Simulation summary

[hybrid DFT (HSE06)] AlMn₂Si(100) surface (I4/mmm), 7.5 Å slab: electron work function = 4.17 eV
[TASK] half-Heusler PbPtHf(110) surface (F-43m), 4.5 Å slab: electron affinity (EA) = 3.17 eV
[DFT (PBEsol)] Al₂Ga₃PSb₄(11-20) surface (R3m), 4.2 Å slab: valence band maximum below the vacuum level = 5.12 eV
[DFT (PBEsol)] Al₂GaP₂Sb(010) surface (Cm), 10.0 Å slab: surface energy σ = 0.74 J/m2
[BLYP] wadsleyite (Mg2SiO4) (Imma), Ni substituting for Si, 1 in 4: net μ_spin per cell = 4 Bohr magnetons, maximum local spin moment = 1.989 Bohr magnetons
[DFT (PBEsol)] Ca2RhAl3 (R-3m), Ta substituting for Ca, 1 in 8: mean density of states in a window of roughly ±0.4 eV centred on EF = 0.577 states/eV per atom
[r2SCAN+rVV10] V2W3N5 (P-6m2): mean density of states in a window of roughly ±0.4 eV centred on EF = 0.383 states/eV per atom
[DFT (PBEsol)] ZrMnRh2 (P4/mmm), neutral Rh vacancy, 32-atom cell (remark: not the ground state): avg. 1NN radial relaxation around the defect (+ outward, − inward) = -0.027 Å, maximum atomic displacement in the host lattice = 0.075 Å
[vdW-DF3-opt2] ZrPdAs (P31m), neutral As interstitial, 27-atom cell, from the pure elements (remark: doubtful: it includes the strain energy of another functional's geometry): energy of formation = 3.06 eV
[DFT (PBEsol)] MoTi₄HfN₆ (C2/m): bulk elastic modulus = 296 GPa
[hybrid DFT (HSE06)] TaHf₃N₄ (Pmm2), hafnium-site titanium (Ti_Hf) (site 2 of 3), site fraction 1/12: mean density of states in a window of roughly ±0.4 eV centred on EF = 0.270 states/eV per atom
[LAK] ordered Ga₀.₂₅Al₀.₇₅Sb (Amm2), neutral antimony vacancy defect (Vac_Sb) (next to 2 Al and 2 Ga), 32-atom supercell, elemental reference states (remark: doubtful: it includes the strain energy of another functional's geometry): energy of formation = 3.44 eV
[hybrid DFT (HSE06)] hexagonal GaTe (P63/mmc): calculated widest DOS gap near the Fermi level EF = 0.891 eV, calculated energy of the lowest unoccupied state relative to the highest occupied state = 0.891 eV; vs lab value: GaTe (P63/mmc): smallest direct gap 1.45 eV (film, optical transmission)
[DFT (r2SCAN)] AgAlO₂ (silver aluminum oxide) (P6₃/mmc): lattice parameter a = 2.879 Å, unit cell dimension c = 12.25 Å, mass density = 6.299 g/cm^3, mean nearest-neighbour distance = 1.965 Å, average bond length from Ag to its 2 closest atoms = 2.110 Å; vs lab value: a = 2.896, c = 12.219 Å (structure determination)
[DFT (r2SCAN)] Pd₂GeO₆, oxygen-site arsenic (As_O) (next to 2 Ge and 1 Pd) in a sheet, site fraction 1/30 (remark: doubtful): valence band maximum below the vacuum level = 7.19 eV
[DFT (r2SCAN)] MoO2Cl2, sheet: lattice parameter a = 3.953 Å, unit-cell parameter b = 7.766 Å, vertical height h between the lowest and highest atoms = 4.466 Å
[r2SCAN+D3(BJ)] AgAuS₄ (P2/c): calculated widest DOS gap near the Fermi level EF = 0.513 eV, calculated energy of the lowest unoccupied state relative to the highest occupied state = 0.513 eV
[DFT (PBEsol)] Ga₂Tb(11-20) surface (P6/mmm), 8.4 Å slab: surface energy σ = 1.39 J/m2
[DFT (r2SCAN)] PdCu₇Sr₈ (Amm2), near configuration (remark: doubtful): defect–defect interaction energy (negative if attractive) = 0.220 eV
[vdW-DF3-opt1] NbTa₁₀, (001) film, ≈7-Å-thick layer, film plane {510} in the underlying cubic frame, outermost Ta exchanged for V: mean density of states in a window of roughly ±0.2 eV centred on EF = 1.141 states/eV per atom
[DFT (LDA)] C40 chromium disilicide (P6₂22), silicon-site chlorine (Cl_Si), site fraction 1/18: net μ_spin per cell = 0.941 Bohr magnetons, maximum local spin moment = 0.518 Bohr magnetons
[DFT (LDA)] BiSb5Te9 (P3m1), neutral Te vacancy (site 1 of 9), 45-atom cell, from the pure elements (remark: doubtful: it includes the strain energy of another functional's geometry): energy of formation = 1.63 eV
[hybrid DFT (HSE06)] Ni₆Sc₂B (Fm-3m), boron-site carbon (C_B), site fraction 1/4 (remark: doubtful: the average over energy may be far from the value at the Fermi level itself, and can even change the other way): mean density of states in a window of roughly ±0.4 eV centred on EF = 0.384 states/eV per atom
[r2SCAN+rVV10] NbAlCN (P3m1), niobium-site hafnium (Hf_Nb) (next to 1 C and 4 N), site fraction 1/12: mean density of states in a window of roughly ±0.4 eV centred on EF = 0.166 states/eV per atom